crystal	space group	case	theory	remark	volume per atom [Å^3/atom]	expt.
Ba2SiF8	C2/m	-	r²SCAN+D3(BJ)	-	16.4	-
CaPd7	Fm-3m	-	GFN1-xTB (tight binding)	-	15.5	-
cubic Pt7Zn	No. 225	-	GFN1-xTB (tight binding)	-	16.6	-
rhombohedral B5PAs3Sb	No. 160	-	PET-OMat-S (machine-learned potential)	-	14.4	-
AlTe	P63/mmc	-	r²SCAN+D3(BJ)	-	29.2	-
Heusler Rh2CuSn	-	-	rMS-RPBEl	-	14.6	volume 14.51 Å³/atom (diffraction)
rhombohedral K3RbBeAs2	No. 160	-	r²SCAN+D3(BJ)	-	34.4	-
orthorhombic FeCo3Ni2Zn2N2	No. 69	-	r²SCAN	-	10.5	-
rhombohedral H3OCl	No. 160	-	rVV10	doubtful: two programs disagree under rVV10	11.3	-
orthorhombic Mn2OsSi	No. 47	+2.4% biaxial strain parallel to (100)	MACE-MPA-0 (machine-learned potential)	-	12.4	-
TiNbMoIr	F-43m	-	r²SCAN	-	15.7	-
tetragonal CuInSiS4	No. 82	+1% biaxial strain parallel to (001)	r²SCAN	-	22.0	-
rhombohedral ordered Sn0.3Si0.7	No. 160	-	MS-B86bl	-	24.4	-
rhombohedral MgCd3S2Se2	No. 166	-	r²SCAN+SOC	-	21.0	-
Ti2VSn	Ama2	-	r²SCAN+SOC	-	16.9	-
cubic ordered Zn0.75Cd0.25S	No. 221	-	LDA	-	16.4	-